{"compound": "Pt2SnHfS8", "system": "ultrathin sheet", "method": "DFT-HSE06", "calculated band gap [eV]": 2.0}
{"compound": "N-phase NbNaO3", "system": "tantalum on the niobium site, 1 of 8 replaced", "method": "DFT (LDA)", "calculated widest gap near the Fermi level [eV]": 2.693, "calculated gap between filled and empty levels [eV]": 2.693, "measured": "undoped NbNaO3 (Pbcm): band gap = 3.78 eV (295 K, spectroscopic ellipsometry)"}
{"compound": "beta-AlNi", "system": "zinc on the nickel site, 1 of 16 replaced", "method": "DFT-PBE", "lattice constant a [Å]": 2.905, "mean distance from the doped site to its 8 nearest neighbours [Å]": 2.587, "change in volume per atom [%]": 1.295}
{"compound": "AuCu2", "space_group": "P-3m1", "system": "(11-20) surface, 4.1 Å film", "method": "DFT (LDA)", "mean distance to the nearest neighbour [Å]": 2.445, "distance between the film's outermost nuclei [Å]": 2.821, "shortest distance between two atoms [Å]": 2.337}
{"compound": "Hf2Ta3C5", "space_group": "C2/m", "system": "neutral Hf vacancy, 30-atom cell", "method": "DFT-r2SCAN", "density of states within about 0.4 eV of the Fermi level [states/eV per atom]": 0.253}
{"compound": "cubic PdTe2 (111)", "space_group": "#205", "system": "11.4 Å thick film", "method": "DFT-PBE", "remark": "doubtful: it includes the strain energy of another functional's geometry", "surface energy [J/m²]": 0.4}
{"compound": "alpha-quartz SiO2 (0001)", "system": "9.1 Å thick film", "method": "DFT-PBE", "ionization potential [eV]": 8.4, "measured": "SiO2 (amorphous): ionisation energy = 9.4 eV"}
{"compound": "cubic V3Si", "method": "DFT-PBEsol", "remark": "doubtful", "density of states within about 0.4 eV of the Fermi level [states/eV per atom]": 1.143}
{"compound": "orthorhombic WVTiN3", "space_group": "#38", "method": "DFT-PBE", "lattice constant a [Å]": 2.753, "lattice constant b [Å]": 2.840, "lattice constant c [Å]": 14.67, "density [g/cm³]": 9.398, "mean distance to the nearest neighbour [Å]": 2.121, "shortest distance between two atoms [Å]": 2.117}
{"compound": "ilmenite TiMgO3 (0001)", "system": "4.7 Å thick film", "method": "HSEsol", "calculated smallest direct gap [eV]": 3.820, "measured": "bulk TiMgO3 (geikielite, R-3): band gap = 3.7 eV"}
{"compound": "monoclinic GeCN2O", "space_group": "#9", "method": "DFT-PBEsol", "mean electron mass [electron masses]": 0.76}
{"compound": "trigonal Te", "space_group": "#152", "method": "DFT-PBEsol", "lattice constant a [Å]": 4.297, "lattice constant c [Å]": 5.950, "density [g/cm³]": 6.682, "mean distance to the nearest neighbour [Å]": 2.904, "shortest distance between two atoms [Å]": 2.904, "measured": "a = 4.46, c = 5.95 Å (trigonal), density = 6.247 g/cm³ (293 K, X-ray)"}
{"compound": "tetragonal NaHF2", "space_group": "#140", "system": "neutral hydrogen interstitial, 32-site supercell, all Δμ = 0 relative to the elemental phases", "method": "DFT-PBE", "defect formation energy [eV]": 4.1}
{"compound": "monoclinic AgMo", "space_group": "#11", "method": "DFT-PBEsol", "remark": "without LO-TO splitting", "top optical phonon [cm⁻¹]": 228}
{"compound": "tetragonal BiLa2 (100)", "space_group": "#139", "system": "9.3 Å thick film", "method": "DFT-PBEsol", "mean distance to the nearest neighbour [Å]": 3.268, "distance between the film's outermost nuclei [Å]": 7.545, "shortest distance between two atoms [Å]": 3.151}
{"compound": "ZrN", "space_group": "P63/mmc", "method": "DFT-PBEsol", "density of states within about 0.2 eV of the Fermi level [states/eV per atom]": 0.371}